DFT results

crystal & symmetry & system & theory & mean atomic volume [Å³/atom] & experimental value \\
\hline
tetragonal Co$_{2}$FeMg & #123 & - & GGA-PBEsol & 12 & - \\
CaCu5-type Co$_{5}$Y & - & - & GGA-PBE & 14 & volume 14.06 Å³/atom (diffraction) \\
monoclinic As$_{3}$Ga$_{4}$InSb$_{2}$ & #8 & - & GGA-PBE & 28 & - \\
rhombohedral Ga$_{2}$InP$_{3}$ & #146 & - & PET-OMAD-S (machine-learned potential) & 22 & - \\
MgO & R-3m & +1.5% biaxial strain in the (0001) plane & rigid-ion Morse (force field) & 10 & unstrained MgO (Fm-3m): volume 9.34 Å³/atom (diffraction) \\
orthorhombic AgCu$_{5}$Pb$_{2}$ & #38 & - & SevenNet-l3i5 (machine-learned potential) & 17 & - \\
cubic BaCl2 & Fm-3m & +1.5% uniaxial strain along [001] & PBE+D3(BJ) & 33 & unstrained BaCl2 (Fm-3m): volume 32.95 Å³/atom (diffraction) \\
Cs3YI3Br3 & R3m & at 1 GPa & GGA-PBE & 49 & - \\
L11 CuNi & #166 & -2% biaxial strain in the (0001) plane & EAM (force field) & 11 & - \\
LaTaO4 & I-4m2 & -0.5% uniaxial strain along [110] & GGA-PBEsol & 16 & unstrained LaTaO4 (Cmc21): volume 13.72 Å³/atom (diffraction) \\
hexagonal Ga$_{2}$SeTe & #187 & at 4 GPa & DFT-LDA & 24 & - \\
tetragonal CaSe$_{2}$ & #139 & +3% uniaxial strain along [001] & rVV10 & 28 & - \\